First-principles data

crystal; space group; case; expt.; functional; remark; computed band gap [eV]
monoclinic C₂CuN₂S₂; No. 14; -; C2CuN2S2 (triclinic chain structure, P-1): band gap = 1.3 eV (powder, diffuse reflectance); HSE12s; -; 2.48
cubic Fr₄ClBr₃; No. 221; -; -; vdW-DF2; -; 3.45
YTeF; Cmcm; -; -; HISS; -; 2.43
tetragonal IrPdGe₄; No. 123; on the lattice of IrNiGe4; -; HSE06; -; 0.00
hexagonal K₂Cu₂SeTe; No. 187; -; -; OFR2; doubtful: the gap is so narrow that the bands may be crossed or inverted; 0.05
orthorhombic GaAlN₂; No. 59; -1% biaxial strain in the (100) plane; -; GW (G0W0@HSE06); -; 4.16
rhombohedral BeCd₄S₂Se₃; No. 160; -; -; PBEsol; -; 0.66
monoclinic Mo₃S₂SeTe₃; No. 8; at 2 GPa; -; SCAN+rVV10; -; 0.66